[DFT-PBEsol] C15 LaNi2 [Fd-3m]: density of states within about 0.2 eV of the Fermi energy = 0.585 states/eV per atom
[DFT (LDA)] orthorhombic B1 C1 Cu1 Ru1 [Amm2], constrained to the CoCuBC lattice: density of states within about 0.2 eV of the Fermi energy = 0.351 states/eV per atom, Fermi-surface average of vF = 4.017 10⁵ m/s
[DFT (LDA)] VTiCN [P4/mmm], +1.2% shear strain between [001] and [110]: density of states within about 0.2 eV of the Fermi energy = 0.512 states/eV per atom, Fermi-surface average of vF = 5.029 10⁵ m/s, strain energy = 0.834 meV/atom, τ = 2.522 GPa
[DFT-PBE] cubic Li [Fm-3m], (111)-plane biaxial strain: +3%: density of states within about 0.2 eV of the Fermi energy = 0.484 states/eV per atom, Fermi-surface average of vF = 8.389 10⁵ m/s, strain energy = 3.997 meV/atom, mean biaxial stress (tension positive) = 0.890 GPa
[WC] Co5Pd3 [C2/m]: density of states within about 0.2 eV of the Fermi energy = 1.005 states/eV per atom, electron spin polarization in an energy window around EF = -72.76 %, maximum local spin moment = 1.881 μB
[DFT-PBE] cubic SrVO₃ [Pm-3m], +1% biaxial (111) strain at constant perpendicular cell length: density of states within about 0.2 eV of the Fermi energy = 0.320 states/eV per atom, maximum local spin moment = 0.000 μB
[DFT-PBE] trigonal As1 Ga1 In1 Sb1 [P3m1]: density of states within about 0.2 eV of the Fermi energy = 0.119 states/eV per atom
[DFT (LDA)] monoclinic F3 In4 N3 [C2] (remark: doubtful): density of states within about 0.2 eV of the Fermi energy = 0.013 states/eV per atom
[revTPSS] tetragonal Li4 Nb1 O4 [I4/m] (remark: doubtful): density of states within about 0.2 eV of the Fermi energy = 0.028 states/eV per atom
[DFT (LDA)] tetragonal C2 Mo1 Zr1 [P4/mmm], constrained to the TaMoC₂ lattice: density of states within about 0.2 eV of the Fermi energy = 0.398 states/eV per atom, Fermi-surface average of vF = 6.503 10⁵ m/s
[DFT-PBEsol] orthorhombic As2 La1 Li1 V1 [Pmmm], (100)-plane biaxial strain: +2.4%: density of states within about 0.2 eV of the Fermi energy = 0.665 states/eV per atom, electron spin polarization in an energy window around EF = 26.23 %, maximum local spin moment = 1.788 μB, mean biaxial stress (tension positive) = 2.561 GPa
[DFT-PBEsol] WPdGe [P-62m]: density of states within about 0.2 eV of the Fermi energy = 0.694 states/eV per atom
[DFT (LDA)] rhombohedral ordered HgS₀.₅Te₀.₅ [R3m], +1.5% uniaxial deformation along [11-20], cell otherwise fixed: density of states within about 0.2 eV of the Fermi energy = 0.072 states/eV per atom, strain energy = 1.222 meV/atom, uniaxial stress σ (positive in tension) = 1.134 GPa
[DFT-PBE] rhombohedral C4 Hf4 O1 Zr1 [R3m], uniaxial strain ε = +0.8% along [1-100]: density of states within about 0.2 eV of the Fermi energy = 0.280 states/eV per atom, strain energy = 0.953 meV/atom, uniaxial stress σ (positive in tension) = 3.135 GPa
[MS2] LaVO3 [Pm-3m]: density of states within about 0.2 eV of the Fermi energy = 0.562 states/eV per atom, electron spin polarization in an energy window around EF = 99.86 %, maximum local spin moment = 1.712 μB [experiment: LaVO3 (phase not stated): ordered moment 1.31 μB (for V, 4.2 K)]
[DFT-PBE] orthorhombic Mn1 O2 [Pnnm]: density of states within about 0.2 eV of the Fermi energy = 0.176 states/eV per atom, maximum local spin moment = 2.339 μB [experiment: Mn1 O2 (rutile, P42/mnm): ordered moment 2.34 μB (for Mn, neutron scattering)]
[DFT-PBEsol] NiZnGa4 [C2/m], -2.25% biaxial strain in the (001) plane, other dimensions held: density of states within about 0.2 eV of the Fermi energy = 0.303 states/eV per atom, mean biaxial stress (tension positive) = -5.214 GPa
[PBE+D3(BJ)] tetragonal C1 S2 Ti2 [I4/mmm], at 6 GPa (remark: doubtful): density of states within about 0.2 eV of the Fermi energy = 0.292 states/eV per atom
[WC] orthorhombic Si4 Ta1 Ti1 [Amm2]: density of states within about 0.2 eV of the Fermi energy = 0.429 states/eV per atom
[PBEsol+SOC] tetragonal Mo1 N2 V1 [P4/mmm] (remark: doubtful): density of states within about 0.2 eV of the Fermi energy = 0.751 states/eV per atom
[DFT-PBEsol] hexagonal Ca1 Ga1 Li1 [P-6m2], -2.4% biaxial (0001) strain at constant perpendicular cell length: density of states within about 0.2 eV of the Fermi energy = 0.896 states/eV per atom, mean biaxial stress (tension positive) = -2.382 GPa
[optB88-vdW] trigonal Pt1 Se1 Te1 [P3m1], (10-10)-plane biaxial strain: -1.2%: density of states within about 0.2 eV of the Fermi energy = 0.349 states/eV per atom, strain energy = 2.063 meV/atom, mean biaxial stress (tension positive) = -1.088 GPa
[PW91] Li3Ge [Fm-3m] (remark: doubtful): density of states within about 0.2 eV of the Fermi energy = 0.332 states/eV per atom
[DFT-r2SCAN] monoclinic Al1 Ni1 [C2/m], +2% biaxial (010) strain at constant perpendicular cell length: density of states within about 0.2 eV of the Fermi energy = 0.508 states/eV per atom, mean biaxial stress (tension positive) = 6.760 GPa
[WC] Hf4CN2 [I-4m2], -0.75% uniaxial strain along [110]: density of states within about 0.2 eV of the Fermi energy = 0.569 states/eV per atom
[revPBE] orthorhombic Nb1 O3 Sr1 [Cmcm], at 5 GPa: density of states within about 0.2 eV of the Fermi energy = 0.336 states/eV per atom
[DFT (LDA)] orthorhombic Ge2 Mo1 Si2 W1 [Cmmm]: density of states within about 0.2 eV of the Fermi energy = 0.178 states/eV per atom
[DFT-PBE] orthorhombic Hf1 Si1 [Cmmm], constrained to the NbSi lattice: density of states within about 0.2 eV of the Fermi energy = 0.477 states/eV per atom, Fermi-surface average of vF = 5.228 10⁵ m/s
[DFT-PBEsol] rhombohedral C5 Mo1 Zr4 [R-3m], uniaxial strain ε = +0.8% along [0001]: density of states within about 0.2 eV of the Fermi energy = 0.245 states/eV per atom, strain energy = 0.870 meV/atom, uniaxial stress σ (positive in tension) = 3.066 GPa
[SCAN] SrGa2 [P6/mmm], -1.5% uniaxial strain along [1-100]: density of states within about 0.2 eV of the Fermi energy = 0.393 states/eV per atom, Fermi-surface average of vF = 6.144 10⁵ m/s, strain energy = 2.283 meV/atom, uniaxial stress σ (positive in tension) = -1.866 GPa
[DFT-PBE] rock-salt LaSb [Fm-3m], (001)-plane biaxial strain: +1.5% (remark: doubtful): density of states within about 0.2 eV of the Fermi energy = 0.130 states/eV per atom
[DFT-r2SCAN] face-centered cubic Pd, at 6 GPa: density of states within about 0.2 eV of the Fermi energy = 2.006 states/eV per atom, Fermi-surface average of vF = 3.030 10⁵ m/s, melting point = 1842 K [experiment: Pd (Fm-3m) at ambient pressure: melting point 1552 °C, or 1825 K (99.99% purity)]